Q: What does DFT (r2SCAN) give for NiAg2Cu4 [I4mm, tetragonal]?
A: The density of states within about 0.2 eV of the Fermi energy is 0.348 states/eV per atom.

Q: What does DFT (r2SCAN) give for ZrAgCu [P-6m2, hexagonal]?
A: The lattice parameter a is 4.535 Å and the lattice parameter c is 2.846 Å.

Q: What does DFT-PBEsol give for neutral Vac_C in Ge6SiC [P1, triclinic] (32-atom supercell, elemental reference states)?
A: The E_form is -1.59 eV.

Q: What does HSE12 give for ZrMnP [Pnma]?
A: The magnetization M is 0.95 μ_B/atom.
Measurements on it find a net moment of 0.633 μB/atom (at 50 K, by magnetometry, on a single crystal).

Task: estimate the DFT-PBEsol result for CuCd2InS4 [I-42m, tetragonal].
Answer: Hill shear modulus 21.53 GPa, Young's modulus (Voigt–Reuss–Hill average) 58.48 GPa, elastic stiffness c11 83.79 GPa, elastic stiffness c12 60.09 GPa, elastic stiffness c13 60.98 GPa and elastic stiffness c33 88.03 GPa

Task: estimate the hybrid DFT (HSE06) result for neutral Sb_Sc in K2ScSbTe4 [P2/m, monoclinic] (32-atom supercell, elemental reference states) (remark: doubtful: it includes the strain energy of another functional's geometry).
Answer: E_form 3.56 eV

Q: What does HISS give for Zr3In2Al [P4/mmm, tetragonal]?
A: The density of states within about 0.4 eV of the Fermi energy is 0.498 states/eV per atom.

Q: What does DFT (r2SCAN) give for neutral Al_Ti (site 1 of 2) in Ti6CuAl [P-6m2, hexagonal] (calculated in a cell of 24 atoms)?
A: The average nearest-neighbor outward relaxation at the defect site is -0.011 Å and the maximum displacement of a host atom from its unrelaxed position is 0.072 Å.

Task: estimate the SevenNet-l3i5+D3(BJ) (machine-learned potential) result for Mg substituting for Ca in K2NiF4-type Ca2SiO4 [I4/mmm] (1 in 10).
Answer: energy of substitution 1.92 eV

Task: estimate the DFT (r2SCAN) result for a NaAcPo2(11-20) slab [R-3m, rhombohedral] (film 7.2 angstroms in thickness).
Answer: ionization energy 4.06 eV

Task: estimate the vdW-DF-cx result for a BaTiF6(11-20) slab [R-3m, rhombohedral] (film 7.4 angstroms in thickness).
Answer: electron affinity (EA) 4.06 eV

Task: estimate the DFT (r2SCAN) result for Cu2TlAlS4 [I-4, tetragonal].
Answer: theoretical band-gap energy 0.39 eV

Task: estimate the hybrid DFT (HSE06) result for a neutral Ga vacancy (8-fold site) in Hf3Cu6Ga5 [C2/m] (28-atom cell, from the pure elements) (remark: doubtful: it includes the strain energy of another functional's geometry).
Answer: E_form 2.30 eV

Task: estimate the SG4 result for neutral N_i in ordered Mg7In0.5Ga0.5 [P4/mmm, tetragonal] (64-atom supercell, elemental reference states) (remark: doubtful: it includes the strain energy of another functional's geometry).
Answer: E_form -1.24 eV

Task: estimate the hybrid DFT (HSE06) result for Ba2Mn3As2O2 [I4/mmm, tetragonal] (remark: not the ground state).
Answer: density of states within about 0.2 eV of the Fermi energy 0.309 states/eV per atom, spin polarization near the Fermi level -42.69 % and maximum spin magnetic moment on a single atom 3.913 μ_B

Q: What does DFT-PBEsol give for an YB2C2(1 0 1) slab [I4/mcm, tetragonal] (film 6.4 angstroms in thickness)?
A: The density of states within about 0.2 eV of the Fermi energy is 0.311 states/eV per atom.